Simulation summary

formula; symmetry; case; experiment; theory; remark; result
LuTaO4; Cmmm; -; -; DFT-PBE; -; "shear modulus (Hill average) 88.96 GPa; Young's modulus (Hill average) 230.0 GPa; Poisson's ratio (Hill average) 0.293; longitudinal speed of sound in a polycrystal 5.819 km/s; transverse speed of sound in a polycrystal 3.149 km/s"
RhCo; P-3m1; -; -; PET-OMat-S (machine-learned potential); -; "shear modulus (Hill average) 115.6 GPa; Young's modulus (Hill average) 294.2 GPa; elastic constant C11 405.4 GPa; elastic constant C12 137.6 GPa; elastic constant C13 111.7 GPa; elastic constant C33 403.0 GPa"
Mg2Co3Ni3C2; Pmmm; -; -; MACE-MPA-0 (machine-learned potential); -; "shear modulus (Hill average) 69.36 GPa; Young's modulus (Hill average) 180.8 GPa; energy relative to the P-4m2 order -3.486 meV/atom"
anatase HfO2; I41/amd; -; "HfO2 (P21/c): shear modulus 109.2 GPa (powder, sonic resonance at room temperature); HfO2 (monoclinic, P21/c): Young's modulus 246 GPa (ceramic, 298 K)"; PET-MAD-S 1.6 (machine-learned potential); -; "shear modulus (Hill average) 38.95 GPa; Young's modulus (Hill average) 109.1 GPa; elastic constant C11 354.9 GPa; elastic constant C12 103.0 GPa; elastic constant C13 137.3 GPa; elastic constant C33 217.0 GPa"
KTlCl2; P-3m1; -; -; DFT-PBEsol; -; "shear modulus (Hill average) 8.10 GPa; Young's modulus (Hill average) 21.47 GPa; elastic constant C11 26.05 GPa; elastic constant C12 16.20 GPa; elastic constant C13 15.97 GPa"
Li2ZnTiO4; P-6m2; -; -; PET-OMat-S (machine-learned potential); -; "shear modulus (Hill average) 40.76 GPa; Young's modulus (Hill average) 109.1 GPa; elastic constant C11 170.0 GPa; elastic constant C12 131.8 GPa; elastic constant C13 60.01 GPa; elastic constant C33 178.9 GPa"
Al2Pt; Fm-3m; at the lattice parameters of Al2Cu; -; PET-OMat-S (machine-learned potential); -; "shear modulus (Hill average) 19.49 GPa; Young's modulus (Hill average) 56.43 GPa; elastic constant C11 201.1 GPa; elastic constant C12 170.6 GPa; elastic constant C44 22.96 GPa; Poisson's ratio (Hill average) 0.448"
TiPtSi; F-43m; -; -; DFT-PBE; -; "shear modulus (Hill average) 68.44 GPa; Young's modulus (Hill average) 181.5 GPa; elastic constant C11 231.4 GPa; elastic constant C12 145.4 GPa; elastic constant C44 93.47 GPa"
CsO3Cl; R3m; at the lattice parameters of RbO3Cl; -; DFT (LDA); -; "shear modulus (Hill average) 20.91 GPa; Young's modulus (Hill average) 55.01 GPa; elastic constant C11 95.69 GPa; elastic constant C12 45.29 GPa; elastic constant C13 32.86 GPa"
zinc-blende SiGe; -; -; -; DFT-PBEsol; -; "shear modulus (Hill average) 57.35 GPa; Young's modulus (Hill average) 139.3 GPa; energy relative to the Imm2 structure 6.45 meV/atom; Poisson's ratio (Hill average) 0.214; Vickers hardness (empirical estimate) 8.660 GPa"
NaAsF4; R-3m; -; -; PET-MAD-S 1.6+D3(BJ) (machine-learned potential); -; "shear modulus (Hill average) 20.71 GPa; Young's modulus (Hill average) 56.42 GPa; elastic constant C11 106.4 GPa; elastic constant C12 72.06 GPa; elastic constant C13 47.35 GPa; elastic constant C33 82.70 GPa"
CsInPb2F6; R3; -; -; DFT-PBE; -; "shear modulus (Hill average) 9.04 GPa; Young's modulus (Hill average) 23.63 GPa; elastic constant C11 40.12 GPa; elastic constant C12 24.23 GPa; elastic constant C13 13.00 GPa"
Fe2Pt2SnSb; R3m; -; -; PET-OMat-S (machine-learned potential); -; "shear modulus (Hill average) 26.38 GPa; Young's modulus (Hill average) 73.73 GPa; elastic constant C11 159.9 GPa; elastic constant C12 102.2 GPa; elastic constant C13 96.29 GPa; elastic constant C33 167.5 GPa"
In3PAs2; Imm2; -; -; DFT-PBEsol; doubtful; "shear modulus (Hill average) 26.10 GPa; Young's modulus (Hill average) 68.26 GPa; Poisson's ratio (Hill average) 0.308; Vickers hardness (empirical estimate) 3.941 GPa; longitudinal speed of sound in a polycrystal 4.195 km/s; transverse speed of sound in a polycrystal 2.211 km/s"
naquite (FeSi); -; -; shear modulus 116.5 GPa (ultrasonic interferometry with synchrotron X-rays), Young's modulus 310 GPa, C11 316.7 GPa (single crystal, 300 K), C12 112.9 GPa (single crystal, 292.8 K, ultrasonic pulse-echo), C44 139.2 GPa (single crystal, 6.5 K, ultrasonic pulse-echo); MACE-MPA-0 (machine-learned potential); -; "shear modulus (Hill average) 127.0 GPa; Young's modulus (Hill average) 310.2 GPa; elastic constant C11 360.4 GPa; elastic constant C12 98.19 GPa; elastic constant C44 124.3 GPa; Poisson's ratio (Hill average) 0.221"
SnHfO3; Pm-3m; -; -; MACE-MPA-0 (machine-learned potential); -; "shear modulus (Hill average) 71.31 GPa; Young's modulus (Hill average) 187.0 GPa; elastic constant C11 312.6 GPa; elastic constant C12 91.59 GPa; elastic constant C44 52.80 GPa; Poisson's ratio (Hill average) 0.311"
WMo3N4; P-6m2; -; -; PET-MAD-S 1.6 (machine-learned potential); -; "shear modulus (Hill average) 158.2 GPa; Young's modulus (Hill average) 398.3 GPa; elastic constant C11 458.8 GPa; elastic constant C12 196.8 GPa; elastic constant C13 154.0 GPa; elastic constant C33 549.7 GPa"
CsHgSb; P63/mmc; -; -; DFT (LDA); -; "shear modulus (Hill average) 14.22 GPa; Young's modulus (Hill average) 36.37 GPa; elastic constant C11 65.72 GPa; elastic constant C12 34.96 GPa; elastic constant C13 10.48 GPa; elastic constant C33 31.30 GPa"
Fe8CoNi3; P-3m1; -; -; EAM (force field); -; "shear modulus (Hill average) 39.62 GPa; Young's modulus (Hill average) 108.3 GPa; elastic constant C11 240.7 GPa; elastic constant C12 100.5 GPa; elastic constant C13 67.14 GPa; elastic constant C33 263.5 GPa"
BP; Fmm2; on the lattice of BAs; unstrained BP (F-43m): shear modulus 157 GPa (polycrystal, derived from nanoindentation modulus and X-ray bulk modulus), Young's modulus 324 GPa, Poisson's ratio 0.15 (polycrystal, derived from nanoindentation modulus and X-ray bulk modulus); rev-vdW-DF2; -; "shear modulus (Hill average) 40.30 GPa; Young's modulus (Hill average) 87.93 GPa; Poisson's ratio (Hill average) 0.091"
Ba4SbNbS8; C2/m; -; -; DFT-PBE; -; "shear modulus (Hill average) 23.52 GPa; Young's modulus (Hill average) 60.78 GPa"
Ti2GaAl; Cmmm; -; -; PET-OMat-S (machine-learned potential); -; "shear modulus (Hill average) 62.59 GPa; Young's modulus (Hill average) 157.5 GPa; Poisson's ratio (Hill average) 0.258; longitudinal speed of sound in a polycrystal 6.199 km/s; transverse speed of sound in a polycrystal 3.538 km/s; elastic Debye temperature 464.8 K"
CsCl-type RbI; Pm-3m; -; "RbI (Fm-3m): shear modulus 4.9 GPa (polycrystal, 298 K); RbI (NaCl structure, Fm-3m): Young's modulus 13.04 GPa (polycrystal, 298 K, Voigt-Reuss-Hill average of single-crystal constants, from single-crystal elastic constants)"; DFT-PBE; -; "shear modulus (Hill average) 5.57 GPa; Young's modulus (Hill average) 14.33 GPa; elastic constant C11 26.08 GPa; elastic constant C12 3.73 GPa; elastic constant C44 3.35 GPa"
ZrMn4Al8; I4/mmm; -; -; MACE-MPA-0 (machine-learned potential); -; "shear modulus (Hill average) 73.33 GPa; Young's modulus (Hill average) 178.0 GPa; elastic constant C11 253.9 GPa; elastic constant C12 39.12 GPa; elastic constant C13 44.36 GPa; elastic constant C33 178.7 GPa"